Simulation summary

MgZr2In [Fmmm] by r²SCAN => calculated E_gap 0.0 eV
AlAsSnSe [P3m1] by DD-RSH-CAM => calculated E_gap 1.4 eV
CrB-type NbB [Cmcm], -0.8% biaxial strain in the (001) plane by r²SCAN+D3(BJ) => calculated E_gap 0.0 eV [experiment: unstrained NbB (Cmcm): band gap = 0 eV (a metal, no gap)]
Ag2Sc2S3Se [C2] by LDA => calculated E_gap 1.6 eV
GeSe2 [I-42d], +3% biaxial strain in the (110) plane by rVV10 (remark: doubtful: it relaxed to a cell whose proportions differ from the given one's by over 8%) => calculated E_gap 1.1 eV [experiment: unstrained GeSe2 (amorphous): optical gap = 2.2 eV (optical absorption)]
Cs2IF [P4/mmm] by PBE0 => calculated E_gap 5.9 eV
WTi3N4 [Pmm2] by HSE => calculated E_gap 0.0 eV
L10 MnPd [P4/mmm], +1% biaxial strain in the (001) plane, other dimensions held by HSE => calculated E_gap 0.0 eV